Calculated properties

| compound | symmetry | theory | mean atomic volume [Å³/atom] | experimental value |
|---|---|---|---|---|
| Mg(OH)2 | Pna21 | r2SCAN+D3 | 7.5 | Mg(OH)2 (P-3m1): volume = 8.15 Å³/atom (diffraction) |
| Cs2PaF7 | P63mc | DFT-r2SCAN | 20.9 | Cs2PaF7 (C2/c): volume = 18.07 Å³/atom (100 K, diffraction) |